* NaCl-type lanthanum monoarsenide, +0.5% uniaxial strain parallel to [110]: DFT (PBEsol) (remark: without LO-TO splitting) maximum zone-center phonon frequency (no LO-TO splitting) 131 1/cm
* ScSbTe3 (P3m1): PET-OMAD-S+D3(BJ) (machine-learned potential) (remark: without LO-TO splitting) maximum zone-center phonon frequency (no LO-TO splitting) 293 1/cm
* BaPb3Al2Nb2O12 (I4mm): DFT (PBEsol) (remark: without LO-TO splitting) maximum zone-center phonon frequency (no LO-TO splitting) 886 1/cm
* HfZr2SiO8 (P2/m): SevenNet-l3i5 (machine-learned potential) (remark: without LO-TO splitting) maximum zone-center phonon frequency (no LO-TO splitting) 830 1/cm
* cubic lithium metaniobate: PET-OMat-S (machine-learned potential) (remark: without LO-TO splitting) maximum zone-center phonon frequency (no LO-TO splitting) 531 1/cm [experimental value: LiNbO3 (R-3): highest zone-centre phonon 738 cm⁻¹ (powder, Raman scattering)]
* GaP (P63mc), at 10 GPa: DFT (LDA) (remark: without LO-TO splitting) maximum zone-center phonon frequency (no LO-TO splitting) 421 1/cm [experimental value: GaP (F-43m) at ambient pressure: highest zone-centre phonon 364.2 cm⁻¹ (far-infrared ellipsometry)]
* Ge3Si (P3m1), applied [1-100]–[0001] shear of +5.4%: GFN1-xTB (tight binding) (remark: without LO-TO splitting) maximum zone-center phonon frequency (no LO-TO splitting) 329 1/cm
* ScIn3N4 (Pm-3m), -4.5% biaxial strain in the (001) plane, other dimensions held: DFT (PBE) (remark: without LO-TO splitting) maximum zone-center phonon frequency (no LO-TO splitting) 587 1/cm
* Ca2NH (dicalcium nitride hydride) (P-3m1), -3% uniaxial strain parallel to [0001]: DFT (PBEsol) (remark: without LO-TO splitting) maximum zone-center phonon frequency (no LO-TO splitting) 809 1/cm
* MgGeN2 (magnesium germanium nitride) (P3m1), +3% biaxial strain parallel to (0001), zero out-of-plane strain: DFT (PBEsol) (remark: without LO-TO splitting) maximum zone-center phonon frequency (no LO-TO splitting) 780 1/cm
* SnSiO4 (Cmmm), -1% biaxial strain in the (010) plane: rigid-ion Morse (force field) (remark: without LO-TO splitting) maximum zone-center phonon frequency (no LO-TO splitting) 959 1/cm
* NbWMo2S8 (Pmm2): GFN1-xTB (tight binding) (remark: doubtful: it relaxed to a cell whose proportions differ from the given one's by over 8%; without LO-TO splitting) maximum zone-center phonon frequency (no LO-TO splitting) 407 1/cm